Simulation summary

MnCo [P4/mmm], -1% biaxial strain in the (110) plane by MEAM (force field) => volume per atom 11.3 A^3/atom
LaNiLi [P-62m], -2.4% uniaxial strain along [0001] by r2SCAN => electronic density of states near the Fermi level (within about 0.2 eV) 0.593 states/eV per atom
β-Li3N [P63/mmc] by MACE-MPA-0 (machine-learned potential) => volume per atom 8.6 A^3/atom [experimental value: Li3N (P6/mmm): volume = 11.36 Å³/atom (diffraction)]
CsF, two-dimensional structure by PBEsol => valence band maximum below the vacuum level 5.16 eV
Th2AlAu3 [No. 187] by PBEsol => volume per atom 21.9 A^3/atom
PbCl2 [No. 136], lattice parameters set to PbBr2 values by PBEsol => average nearest-neighbor distance ⟨dNN⟩ 2.963 Å, average of the 3 shortest interatomic distances from the Cl site 2.997 Å
CoNi3GeSi3 [No. 6], +1.2% equibiaxial strain in (001) by LDA => lattice parameter along the a axis 5.238 Å, b-axis lattice constant 3.263 Å, lattice parameter c 5.582 Å, theoretical density 6.822 g cm⁻³, average nearest-neighbor distance ⟨dNN⟩ 2.263 Å, smallest first-neighbour distance of silicon 2.242 Å
SrLaInO4 [I4mm] by PBE => orientationally averaged effective hole mass (harmonic average) 0.756 m₀
Zn2SeTe [No. 160] by PBE => volume per atom 26.5 A^3/atom
Cs2LiInCl6 [No. 123] by PBEsol => Voigt–Reuss–Hill shear modulus 13.32 GPa, Hill Young's modulus EH 32.88 GPa, elastic stiffness c11 56.47 GPa, elastic stiffness c12 14.52 GPa, elastic stiffness c13 10.19 GPa
In2AlAs2Sb [No. 156] by r2SCAN => volume per atom 28.7 A^3/atom
Sr5Cr2VO10 [I4mm] by PBE+U => net spin moment 0.11 μB per atom